Calculated properties

Calculations on LiNb13O33 (C2/m) (+1.5% shear strain between [100] and [010]) with HSE06 (remark: doubtful: the cells may differ in a second way, such as a distortion that only some of them made, so their differences needn't come from the stated change) yield an electron effective mass of 0.84 mₑ. With PBEsol+DMFT, we obtain for layered perovskite Sr2RuO4 (I4/mmm) a maximum dynamically screened moment of a d shell in the paramagnetic state of 0.847 Bohr magnetons, a largest instantaneous d-shell magnetic moment of 1.736 Bohr magnetons and a mass enhancement factor of 1.938. With PBEsol, we obtain for BiK4Na2Sb (P-6m2) (-3.6% uniaxial strain along [1-100], other dimensions held) a theoretical lowest direct bandgap of 0.183 eV. Calculations on Hf2GaC (R3m) (at 4 GPa) with r²SCAN yield a ⟨vF⟩ of 6.370 10⁵ m/s. With rVV10, we obtain for NbSe3TeZr (Pm) a density of states within about 0.4 eV of the Fermi energy of 0.547 states/eV per atom. Calculations on I6Na2Pd (R-3) with rev-vdW-DF2 yield a lowest Γ-point phonon frequency excluding acoustic modes (imaginary reported as negative) of 36.64 cm-1. Calculations on PtS4Sn (P-4m2) (+2% uniaxial strain along [001]) with PBEsol yield a total energy per atom referenced to zero strain of 1.382 meV/atom and a σ (uniaxial, tension positive) of 1.074 GPa. Calculations on Li3O2 (R-3m) with PBEsol yield a density of states within about 0.2 eV of the Fermi energy of 0.781 states/eV per atom, an elastic modulus C11 of 95.73 GPa, an elastic modulus C12 of 83.17 GPa, an elastic modulus C13 of -2.93 GPa, an elastic modulus C33 of 4.36 GPa and an elastic modulus C44 of -4.22 GPa. With LDA, we obtain for AuMg4PtRh2 (R-3m) (+1% biaxial strain in the (0001) plane) a density of states within about 0.2 eV of the Fermi energy of 0.196 states/eV per atom. Calculations on CrO6RhTl (P312) with SevenNet-0 (machine-learned potential) yield a lowest Γ-point phonon frequency excluding acoustic modes (imaginary reported as negative) of 52.77 cm-1. Calculations on yttrium phosphate (YPO4) (P6_222) with MACE-MPA-0 (machine-learned potential) yield an atomic volume of 20.7 Å³ per atom. Measurements on YPO4 (I41/amd) find a volume of 11.90 Å³/atom (diffraction). Calculations on Y3CoZn2Al3 (P-62m) with MS-B86bl yield a formation enthalpy of -0.48 eV/atom.